Calculated properties

[PBEsol] orthorhombic PdSn: V/N = 18.9 Å³/atom; vs experiment: volume = 18.74 Å³/atom (diffraction)
[r2SCAN+rVV10] PbSe2Sn (R3m, no. 160): V/N = 30.8 Å³/atom
[PBEsol] C15 V2Zr (Fd-3m, no. 227): V/N = 15.9 Å³/atom; vs experiment: volume = 17.09 Å³/atom (diffraction)
[r2SCAN] Al3Na4O14Si3 (C2, no. 5): V/N = 14.2 Å³/atom